## NaHoO₂ (space group C2/c)
HSE06 results
remark: 4f levels left out
calculated bandgap energy: 5.95 eV

## IrGa₃ (space group P4₂/mnm)
r2SCANh results
calculated bandgap energy: 0.41 eV

## La2Pt3Ge (space group Pmm2)
r2SCAN results
calculated bandgap energy: 0.00 eV

## spinel cadmium aluminate (space group Fd-3m)
evGW0 results
calculated bandgap energy: 5.72 eV

## KTaB₂O₆ (space group Pmn2₁)
HSE06+D3 results
calculated bandgap energy: 5.37 eV

## Ti₃TaN₂ (space group P2₁/m)
r2SCAN results
calculated bandgap energy: 0.00 eV

## Ga11Si36C36SbN12 (space group Cm)
r2SCAN results
calculated bandgap energy: 0.90 eV

## tetragonal barium tungstate
B3LYP results
calculated bandgap energy: 6.64 eV

## Sn3SbTe2 (space group Pnma)
HSE06 results
calculated bandgap energy: 0.00 eV

## ScCrTeO₆ (space group P-31c)
r2SCAN results
calculated bandgap energy: 2.39 eV

## K₂Ag₂GeS₄ (space group Fddd)
G0W0 with spin-orbit coupling results
calculated bandgap energy: 3.21 eV

## ZnInAsS (space group R3m)
r2SCAN+rVV10 results
calculated bandgap energy: 0.47 eV

## brownmillerite dicalcium aluminate
evGW0 results
calculated bandgap energy: 6.70 eV

## sulvanite Cu₃NbTe₄
QSGW results
calculated bandgap energy: 1.75 eV

## BaCa2(AsO4)2 (space group R-3)
HSE06 results
calculated bandgap energy: 5.99 eV

## Ag2InGaS4 (space group I-4)
an optimally tuned hybrid with spin-orbit coupling results
calculated bandgap energy: 2.19 eV

## WO(SO₄)₂ (space group P2₁/c)
HSE06 results
calculated bandgap energy: 5.46 eV

## YCrO₄F (space group P2₁/c)
HSE06 results
calculated bandgap energy: 3.92 eV

## La₃NS₃ (space group Pnma)
HSE06 results
calculated bandgap energy: 2.10 eV

## hexagonal BTO
DD-r2SCANH with spin-orbit coupling results
calculated bandgap energy: 3.77 eV
lab value: BaTiO3 (perovskite, P4mm): band gap = 3.3 eV (approximate)

## GeO₂ (germania) (space group P-31m)
r2SCAN results
calculated bandgap energy: 1.98 eV
lab value: GeO2 (rutile, P42/mnm): band gap = 4.68 eV (10 K, optical absorption)

## Ca₃GeN₃ (space group R-3)
HSE06 results
calculated bandgap energy: 1.27 eV

## BaCu₄S₄ (space group I4/m)
r2SCANh results
calculated bandgap energy: 0.00 eV

## LaMoO₅ (space group P2₁/c)
HSE06 results
calculated bandgap energy: 3.73 eV

## Ca₂Ir (space group Fm-3m)
r2SCAN results
calculated bandgap energy: 0.00 eV

## InSb (indium(III) antimonide)
HSE06+D3 results
calculated bandgap energy: 0.61 eV
lab value: band gap = 0.18 eV (cubic, 300 K)

## ordered Cd₀.₀₆₂₅Zn₀.₉₃₇₅GeO₃ (space group R3)
r2SCANh results
calculated bandgap energy: 4.18 eV

## Ga(NO2)(NO3)4 (space group C2)
r2SCAN+rVV10 results
calculated bandgap energy: 2.20 eV

## Ge (germanium), start: r²SCAN
GW (G0W0@r2SCAN) results
calculated bandgap energy: 0.71 eV

## SrPbS₂ (space group R-3m)
HSE06 results
calculated bandgap energy: 2.46 eV

## LaMgSn2 (space group I-42m)
r2SCAN results
calculated bandgap energy: 0.00 eV

## SrHf(BO₃)₂ (space group R-3)
an optimally tuned hybrid with spin-orbit coupling results
calculated bandgap energy: 8.59 eV